compound  symmetry  case  theory  result  observed
tetragonal HfTiZn  P4/nmm  -  r²SCAN  lowest zone-centre optic mode frequency (negative when imaginary) 95.50 cm-1  -
rhombohedral AuF$_3$  R$\bar{3}$m  -  r²SCAN  ω$_{max}$(Γ) of the simulation cell 535.2 cm-1  -
tetragonal Co$_2$Fe$_8$InSn  I4/mmm  -  HSEsol  net magnetic moment μ 2.27 μB/atom  -
monoclinic InLi$_2$Se$_4$Y  P2/m  -  WC  formation enthalpy -1.26 eV per atom  -
W  -  under uniaxial strain of +0.5% in the [111] direction  r²SCAN  average volume per atom 15.9 A^3/atom  unstrained W (Im-3m): volume = 15.85 Å³/atom (diffraction)
HfMoN2  P-6m2  -  PBEsol  average volume per atom 12.4 A^3/atom  -
tetragonal MoNi$_2$Pt  I$\bar{4}$m2  -  PBEsol  elastic stiffness coefficient c$_{13}$ 223.1 GPa; elastic stiffness coefficient c$_{33}$ 400.7 GPa; elastic stiffness coefficient c$_{44}$ 147.6 GPa; direction-averaged ω$_p$ 4.139 eV; intraband plasma energy for polarisation parallel to the basal plane 4.706 eV; unscreened plasma frequency along c 2.665 eV  -
SrCo2Ge2  I4/mmm  -  r²SCAN  average volume per atom 17.5 A^3/atom  -